Computed values

| Crystal | Space group | System | Functional | Remark | Result | expt. |
|---|---|---|---|---|---|---|
| NiZnSe2 (11-20) surface | R-3m | 3.6 Å thick film | r2SCAN | - | WF 5.05 eV | - |
| BiSbTe3 | P2/m | 2D sheet, 2-layer slab | PBE+D3(BJ) | - | cleavage energy 0.47 J m-2 | - |
| T2-MgAl2C2 (10-11) surface | - | 7.9 Å thick film | HSE06@PBE | - | E_vac − E_CBM 1.84 eV | - |
| AgCuIn4 (100) surface | I422 | 6.8 Å thick film | PBE | doubtful | D(E) averaged from about 0.2 eV below to about 0.2 eV above E_F 0.388 states/eV per atom | - |
| CoCu (10-10) surface | P63/mmc | 4.3 Å thick film | PBEsol | - | specific surface energy 2.06 J m-2 | - |
| Al2NP | P3m1 | - | PBE | - | formation enthalpy -0.67 eV/atom | - |
| ordered GaSe0.5S0.5 | P-6m2 | Sb substituting for Se (SbSe), 1 in every 8 substituted | PBE0 | doubtful | theoretical widest DOS gap near the Fermi level E_F 1.425 eV; total spin magnetic moment of the cell 0.000 μB; maximum spin magnetic moment on a single atom 0.000 μB | - |
| Mo2S3Se | Cm | sheet, 2 layers | PBE+D3(BJ) | - | cleavage energy 0.57 J m-2 | - |
| WGeSi | - | (110) slab, t ≈ 14 Å, outermost Ge atoms replaced with Pt | r2SCAN | - | WF 5.01 eV | - |
| ordered FeSe0.75S0.25 | - | 2D sheet | LDA | doubtful: the cell and its end members may not have kept one structure | mixing energy relative to isostructural FeS and FeSe sheets -4.115 meV atom⁻¹ | - |
| 1T-HfSe2 | P-3m1 | sheet, 3 layers | PBE+D3(BJ) | - | ionization potential 5.44 eV | - |
| ordered BeZn2Te0.5SSe1.5 | Cm | - | PET-OMat-S (machine-learned potential) | - | formation enthalpy -0.68 eV/atom | - |
| In2SeS | R3m | I substituting for Se, 1 in 7 | LDA | - | theoretical occupied-unoccupied gap 0.000 eV | - |
| MnFe3 | Cmmm | - | PBE | without LO-TO splitting | highest Γ-point phonon frequency 317 cm⁻¹ | - |
| TaWS4 | P-3m1 | neutral antisite S on the W sublattice (SW), pure-element reservoirs, 36-atom supercell | PBE+D3(BJ) | - | E_f 5.83 eV | - |
| WCo3 | Pm-3m | neutral B interstitial (B_i), pure-element reservoirs, 32-atom supercell | PBE+rVV10L | doubtful: it includes the strain energy of another functional's geometry | E_f -0.07 eV | - |
| In3GaN4 | Cm | (010) surface, 6.9 Å film | PBEsol | - | average nearest-neighbour interatomic distance 1.999 Å; film thickness t from the outermost nuclear positions 5.625 Å; smallest interatomic separation 1.853 Å | - |
| Ni3AgIn8 | P422 | - | LDA | doubtful: it includes the strain energy of another functional's geometry | energy relative to the composition-weighted average of AgIn2 and NiIn2 in their I4/mcm forms 24.18 meV atom⁻¹ | - |
| caesium lead bromide (100) surface | I4/mcm | 4.2 Å thick film | LDA | - | ionization potential 6.23 eV | CsPbBr3 (Pnma): ionisation energy 5.8 eV (film) |
| ordered Na0.5Li0.5BaPdH3 | P-3m1 | - | WC | - | hole effective mass (harmonic mean over directions) 0.530 m₀; energy relative to the composition-weighted average of NaBaPdH3 and LiBaPdH3 in their P63/mmc forms -0.275 meV atom⁻¹ | - |
| TiVTe4 | P2/m | 2D sheet, 1 monolayer | PBE+D3(BJ) | - | D(E) averaged from about 0.2 eV below to about 0.2 eV above E_F 0.557 states/eV per atom; spin polarization near the Fermi level 30.02 %; maximum spin magnetic moment on a single atom 1.282 μB | - |
| sinoite (disilicon dinitride oxide) | - | (010) facet, 8.3 Å thick film | PBE0@PBE | - | theoretical band-gap energy 5.23 eV | - |
| ordered AlAs0.75Sb0.25 (11-20) surface | R3m | 6.2 Å thick film | PET-MAD-S 1.6+D3(BJ) (machine-learned potential) | - | specific surface energy 0.91 J m-2 | - |
| lanthanum yttriate | P3m1 | - | PBEsol | - | mean atomic volume 14.7 Å3/atom | - |